CdInBiTe in R3m, #160 | DFT-PBEsol (remark: doubtful: two programs disagree under PBEsol) | mean phonon thermal conductivity κ_ph at a temperature of 300 K 3.897 W m⁻¹ K⁻¹ | 300 K lattice thermal conductivity (LTC) transverse to the c axis 3.922 W m⁻¹ K⁻¹ | directionally averaged lattice thermal conductivity at 300 K without isotope scattering 3.922 W m⁻¹ K⁻¹
Ti2N2S in I4/mmm, #139, in the Hf2N2S lattice | SG4 (remark: without LO-TO splitting) | highest phonon wavenumber at q = 0 (without LO–TO splitting) 503 cm-1
Co2NiAl3 in P4/mmm, #123 | DFT-HSE06 | electronic density of states near the Fermi level (within about 0.2 eV) 0.352 states/eV per atom
MnNi2Al in Fm-3m | DFT-HSE06 (remark: doubtful) | E_f -0.57 eV/atom; vs observed: MnNi2Al (alloy, Pm-3m): formation enthalpy = -128 kJ/mol (high-temperature direct reaction calorimetry)
In3GaAs3Sb in Pm, #6, uniaxially strained by -0.75% along [001] | DFT-r2SCAN | maximum first-shell bond length around antimony 2.774 Å | mean lateral strain ε_lat 0.206 %
In4Al3P4Bi3 in R3m, #160 | DFT-PBEsol | bulk modulus B_0 53 GPa
Ba3In2As3P in C2, #5 | DFT-PBEsol | lowest q = 0 optical phonon frequency ν_opt (minus sign if imaginary) 38.33 cm-1
CdZnIn4O8 in R3m, #160, under biaxial strain of +1.6% in the (0001) plane, other dimensions fixed | DFT-r2SCAN (remark: doubtful: two programs disagree under PBEsol) | E_strained − E_unstrained 7.483 meV per atom
ScNbMoGa in P4mm, #99, biaxial ε_∥ = +0.5%, (110) plane | DFT-HSE06 | calculated band gap E_g 0.00 eV
V2Nb5 in R-3m, #166 | DFT-r2SCAN | D_calc 8.043 g/cc | mean nearest-neighbour (NN) spacing 2.702 Å | unit-cell parameter a 4.540 Å | unit-cell parameter c 19.65 Å | V-site bond length averaged over the 8 nearest neighbours 2.767 Å
W3S8O in Cmmm, #65 | r2SCAN-L | electronic density of states near the Fermi level (within about 0.4 eV) 0.506 states/eV per atom
Sn2ZrF8 in C2/m, +2.4% biaxial strain in the (001) plane | DD-RSH-CAM | calculated band gap E_g 7.01 eV
MoSnO2 in C2/m, #12 | LDA+U | electronic density of states near the Fermi level (within about 0.4 eV) 0.233 states/eV per atom | highest spin moment of any atom 2.476 Bohr magnetons
KBrF6 in R-3, #148 | DFT-PBEsol | volume per atom 15.5 Å3/atom
VSi in P213, #198, in the WSi lattice | DFT-r2SCAN | electronic density of states near the Fermi level (within about 0.2 eV) 0.501 states/eV per atom
LaPbSbO6 in P312, #149 | DFT-PBEsol | static dielectric constant κ 16.1